* Al₄In₂N₅P (P3m1, No. 156): DFT-HSE06 density of states N(E) averaged over approximately EF ± 0.4 eV 0.034 states/eV per atom
* α-germanium monosulfide: rev-vdW-DF2 computed minimum direct band gap 1.146 eV; vs experimental value: smallest direct gap 1.7 eV (single crystal, 20 K, photoreflectance)
* nickel disilicide (Fm3̄m, No. 225), +1.5% biaxial strain in the (001) plane: WC density of states N(E) averaged over approximately EF ± 0.2 eV 0.297 states/eV per atom, mean Fermi speed 6.797 10⁵ m/s, elastic strain energy 2.733 meV per atom, average in-plane stress (tensile positive) 2.158 GPa
* Co₅Ru₄ (I4/mmm, No. 139): DFT (LDA) density of states N(E) averaged over approximately EF ± 0.2 eV 1.423 states/eV per atom, spin polarisation of the electronic states near the Fermi level -8.10 %, largest on-site spin moment 0.427 Bohr magnetons
* C12H14N4O6Zn (P-1), at 2 GPa: DFT (LDA) me* 1.63 m_0
* C12H24MnN6O2S4 (P21/c): LDA+U largest on-site spin moment 4.475 Bohr magnetons
* In₃Pd₂Ni (P3m1, No. 156): DFT-PBEsol crystallographic density Dx 9.541 g/cm3, average distance from each atom to its closest neighbor 2.653 Å, lattice parameter a 3.159 Å, unit-cell parameter c 12.41 Å, mean distance d_avg of the 12 nearest atoms from the Pd site 2.930 Å
* Si5Ge4Sn (Imm2), +1.2% uniaxial strain along [001]: DFT-PBEsol atomic volume 22 Å^3/atom
* C₆H₁₆O₄P₂ (P1̄, No. 2), at 2 GPa: B1WC computed minimum direct band gap 5.606 eV
* Ga₂In₃Sc₂N₇ (I4mm, No. 107): DFT-HSE06 computed minimum direct band gap 1.682 eV
* V₂HfN (Cmmm, No. 65): SevenNet-l3i5 (machine-learned potential) frequency of the lowest Γ-point optical mode (negative values denote imaginary frequencies) 75.22 cm^-1
* AlIn₂AsN₄ (Pm, No. 6): PET-MAD-S 1.6 (machine-learned potential) frequency of the lowest Γ-point optical mode (negative values denote imaginary frequencies) 79.48 cm^-1